Simulation summary

formula, symmetry, system, experiment, functional, remark, result
monoclinic Sr₂PtZn, P2₁/m, -, -, DFT (r2SCAN), -, formation energy -0.64 eV/atom
cubic Fe₁₃Ge₃, Pm3̄m, -, -, hybrid DFT (HSE06), -, magnetic moment 2.29 μB/atom
triclinic ordered Sr₀.₂₅Ca₁.₇₅Ni, P1, -, -, hybrid DFT (HSE06), -, density of states within about 0.4 eV of the Fermi level 0.552 states/eV per atom
tetragonal Y₂Rh₅P₂, P4/mmm, -, -, DFT (LDA), doubtful: it includes the strain energy of another functional's geometry, formation energy -1.01 eV/atom
epsilon-TeI₄, -, "biaxial ε∥ = -1.2%, (001) plane", -, r2SCAN+D4, -, calculated smallest direct gap 2.032 eV
orthorhombic Ir₃Pd, Pmmn, fixed Co₃Pd cell, -, PBEsol+SOC, -, density of states within about 0.2 eV of the Fermi level 1.108 states/eV per atom
tetragonal ZrTi₂V, P4/mmm, -, -, DFT (r2SCAN), -, formation energy 0.09 eV/atom
V2OF5, C2, "-3.6% biaxial strain in the (001) plane, other dimensions held", -, DFT (r2SCAN), "doubtful: the cells may be in different spin or electronic states, so their differences needn't come from the stated change", shortest distance from F to its first shell of neighbours 1.918 Å; longest distance from F to its first shell of neighbours 1.958 Å
tetragonal ordered Zr₀.₅Ti₀.₅Pd, P4/mmm, "biaxial ε∥ = -1%, (001) plane", -, DFT-PBEsol, -, volume 16.5 Å³/atom
monoclinic Bi₂Sb₄SeTe₈, Cm, "biaxial ε∥ = +1.2%, (001) plane", -, GW (G0W0@r2SCAN), -, calculated band gap 0.49 eV
trigonal Ta₂MoO₆, P3̄1m, -, -, HSE03, -, calculated band gap 0.00 eV
tetragonal ScTiCu, P4/nmm, -, -, DFT (r2SCAN), -, density of states within about 0.2 eV of the Fermi level 1.267 states/eV per atom
tetragonal LuTeSe₂O, P4/nmm, -, -, DFT (r2SCAN), -, calculated band gap 0.00 eV
orthorhombic Cs₄AuH₃, Pmm2, -, -, DFT-PBEsol, -, energy relative to the Pmmm order 0.000 meV/atom
hexagonal Ni₂Ga₂S₅, P6₃/mmc, -, -, r2SCAN+rVV10, -, density 4.367 g/cm³; mean distance to the nearest neighbour 2.281 Å; lattice constant a 3.567 Å; lattice constant c 28.78 Å; mean distance from the Ni site to its 7 nearest neighbours 2.413 Å
tetragonal La₅Ag₄Sn, P4/mmm, -, -, DFT (r2SCAN), -, lattice constant a 3.833 Å; lattice constant c 19.31 Å; density 7.286 g/cm³; mean distance to the nearest neighbour 3.310 Å; shortest distance from Sn to its first shell of neighbours 3.388 Å; longest distance from Sn to its first shell of neighbours 4.041 Å
triclinic C₂₈H₃₀O₂S₂, P1̄, -, "volume 9.95 Å³/atom (293 K, diffraction)", r2SCAN+D3(BJ), -, volume 9.2 Å³/atom
Y3Pd2Cd4, C2/m, -, -, DFT-PBEsol, -, volume 22.1 Å³/atom
tetragonal LiCaBN₂, I4̄m2, -, -, AM05+U, -, shear modulus (Hill average) 13.00 GPa; Young's modulus (Hill average) 36.46 GPa; elastic constant C11 75.36 GPa; elastic constant C12 61.67 GPa; elastic constant C13 47.64 GPa
trigonal Ta₃Cr₂Mo₄, P3̄m1, uniaxial strain ∥ [11̄00]: +1.5%, -, DFT (r2SCAN), -, "density of states within about 0.2 eV of the Fermi level 0.563 states/eV per atom; energy relative to the unstrained cell 2.244 meV/atom; uniaxial stress, positive in tension 3.032 GPa"
trigonal ordered Ba₁.₅Ca₀.₅HfO₄, P3̄m1, -, -, MACE-MPA-0 (machine-learned potential), -, volume 18.6 Å³/atom
cubic HfAlIr₂, Fm3̄m, -, -, r2SCAN+rVV10, -, calculated band gap 0.00 eV
1T-NbS₂, P3̄m1, -, -, r2SCAN+D3(BJ), -, density of states within about 0.2 eV of the Fermi level 0.597 states/eV per atom; mean Fermi velocity 4.540 10⁵ m/s
monoclinic ordered Ba₀.₅Sr₀.₅Cd₂O₃, C2/m, -, -, evGW0@PBEsol, -, calculated band gap 1.76 eV